CuPt-ordered In2PAs (space group R3m) (-1% uniaxial strain along [0001]) was studied in PET-OMAD-S (machine-learned potential), where its atomic volume equals 27 Å³/atom.

Mn4CAs2 (space group P-62m) was studied in GGA-PBE, where its atomic volume equals 12 Å³/atom.

TiRuO3 (space group R3c) (+1% uniaxial deformation along [0001]) was studied in r²SCAN, where its elastic strain energy equals 0.410 meV per atom and its longitudinal stress in uniaxial tension (+) or compression (−) equals 1.255 GPa.

Within rev-vdW-DF2, HfVS3Se (space group P3m1) is found to have a D_calc of 5.553 g/cm^3, a ⟨dNN⟩ of 2.481 Å, a unit-cell edge length a of 3.483 Å, a length of lattice vector c of 11.51 Å and a mean V-site bond distance (CN = 6) of 2.414 Å.

Within WC, Fe7CoPtNi5 (space group P4mm) (remark: doubtful: it includes the strain energy of another functional's geometry) is found to have an enthalpy of formation of 0.0 eV per atom.

AlH3 (space group R-3c) ((10-10)-plane biaxial strain: -2.25%, cell clamped out of plane) was studied in GGA-PBE, where its elastic strain energy equals 3.092 meV per atom and its average in-plane normal stress (+ tensile, − compressive) equals -2.687 GPa.

SrHfO3 (space group Imma) ((001)-plane biaxial strain: +3%, cell clamped out of plane) was studied in WC, where its conduction-band effective mass equals 0.56 m_e.

Within RPBE, CrTaNbC3 (space group Amm2) (treated as non-magnetic) is found to have a density of electronic states g(E) within roughly 0.4 eV on either side of the Fermi level of 0.683 states/eV per atom.

Within SevenNet-0 (machine-learned potential), MnFeCo3Ni3 (space group R-3m) ((0001)-plane biaxial strain: +1.6%, cell clamped out of plane) is found to have an elastic strain energy of 6.082 meV per atom and an average in-plane normal stress (+ tensile, − compressive) of 5.398 GPa.

Within GGA-PBEsol, RuNiSi2 (space group Pmc21) is found to have a wavenumber of the lowest-lying optical phonon at the Brillouin zone centre (negative if imaginary) of 137.0 1/cm.

Ta (space group Im-3m) was studied in PW91, where its bulk modulus B equals 197 GPa. Measurements on it find a bulk modulus of 196 GPa (298 K).

A sheet of ZnIn2S4 (under an in-plane biaxial strain of -1.2%) was studied in HSE06+D3(BJ), where its calculated minimum direct band gap equals 0.153 eV.

Within AM05, ScTaO4 (space group I-4m2) (+1.5% uniaxial deformation along [100]) is found to have a directional harmonic mean hole mass ⟨1/mh*⟩⁻¹ of 2.113 m_e, an elastic strain energy of 2.879 meV per atom and a longitudinal stress in uniaxial tension (+) or compression (−) of 4.658 GPa.

Within PET-OMat-S+D3(BJ) (machine-learned potential), GeSiC2 (space group P3m1) ((0001) in-plane biaxial strain of +2%) is found to have an elastic strain energy of 13.83 meV per atom and an average in-plane normal stress (+ tensile, − compressive) of 9.544 GPa.

Within r²SCAN, stannite Cu2CdSnSe4 (space group I-42m) (remark: without LO-TO splitting) is found to have a highest phonon wavenumber at q = 0 (without LO–TO splitting) of 228 1/cm.

Mg2Bi (space group P6/mmm) was studied in GGA-PBE, where its density of electronic states g(E) within roughly 0.2 eV on either side of the Fermi level equals 0.518 states/eV per atom and its average band velocity magnitude at EF equals 9.114 10⁵ m/s.

MgZnO2 (space group P4/mmm) (-2.25% biaxial strain in the (100) plane) was studied in rigid-ion Morse (force field), where its elastic strain energy equals 11.11 meV per atom and its average in-plane normal stress (+ tensile, − compressive) equals -8.785 GPa.

Within GGA-PBE, Zn5STe4 (space group I4/mmm) (remark: doubtful) is found to have an atomic volume of 24 Å³/atom.

WMoS2Se2 (space group P3m1) (at p = 1.5 GPa) was studied in WC, where its calculated minimum direct band gap equals 1.230 eV. As measured, WMoS2Se2 (alloy, P63/mmc) has an optical gap of 1.74 eV (nanostructure, UV-Vis absorbance).

Within PET-OMat-S (machine-learned potential), RuGe (space group P63/mmc) (wurtzite-type initial configuration) is found to have an atomic volume of 19 Å³/atom.

Within LAK, IrAl3 (space group R-3m) (-2.4% uniaxial strain along [1-100]) (remark: doubtful) is found to have an average band velocity magnitude at EF of 6.950 10⁵ m/s.

IrCo2Pt (space group I-4m2) ((100) in-plane biaxial strain of -0.5%) was studied in SevenNet-0 (machine-learned potential), where its atomic volume equals 13 Å³/atom.

A sheet of GaSe (in-plane uniaxial ε = +3%, ⊥ shortest lattice translation) was studied in r2SCAN+D3(BJ)-ATM, where its wavenumber of the lowest-lying optical phonon at the Brillouin zone centre (negative if imaginary) equals 57.01 1/cm.

ZnAl2P2I2 (space group C2) (C2-type order, 50% pairs of dissimilar atoms) was studied in PET-MAD-S 1.6 (machine-learned potential), where its atomic volume equals 27 Å³/atom.

YCoTeSe (space group P3m1) was studied in GGA-PBEsol, where its enthalpy of formation equals -0.8 eV per atom.

Within rev-vdW-DF2, W2Mo2Se5Te3 (space group P3m1) (-3% uniaxial deformation along [11-20]) is found to have a mean transverse strain ε_trans of 0.561 %.

A sheet of NiClI (under an in-plane biaxial strain of +0.5%) was studied in LDA+U (remark: doubtful), where its ionization potential (IP) equals 6.3 eV.

Within PET-MAD-S 1.6 (machine-learned potential), InGaN2 (space group R3m) is found to have an atomic volume of 13 Å³/atom.

Within SevenNet-l3i5 (machine-learned potential), Na2HOI (space group Pnma) is found to have a wavenumber of the lowest-lying optical phonon at the Brillouin zone centre (negative if imaginary) of 23.50 1/cm.

Within SevenNet-0 (machine-learned potential), ZrHfMo4N6 (space group P-3m1) is found to have an enthalpy of formation of -0.8 eV per atom.

Mn2PI (space group Cm) (-3% uniaxial deformation along [100], cell otherwise fixed) was studied in SevenNet-0 (machine-learned potential) (remark: doubtful: it relaxed to a cell whose proportions differ from the given one's by over 8%), where its elastic strain energy equals 5.253 meV per atom and its longitudinal stress in uniaxial tension (+) or compression (−) equals -2.636 GPa.

Within r²SCAN, In4Al2NSb5 (space group P3m1) is found to have a density of electronic states g(E) within roughly 0.4 eV on either side of the Fermi level of 0.121 states/eV per atom.